Simulation summary

compound  system  method  result  lab value
cubic antiperovskite SnCa3O  -0.75% (110) biaxial strain  PBEsol  E_strain 1.263 meV/atom; average in-plane normal stress (+ tensile, − compressive) -1.104 GPa  -
cyclohexasulfur (sulphur)  -  rev-vdW-DF2  mean atomic volume 22.5 Å^3/atom  volume = 24.10 Å³/atom (diffraction)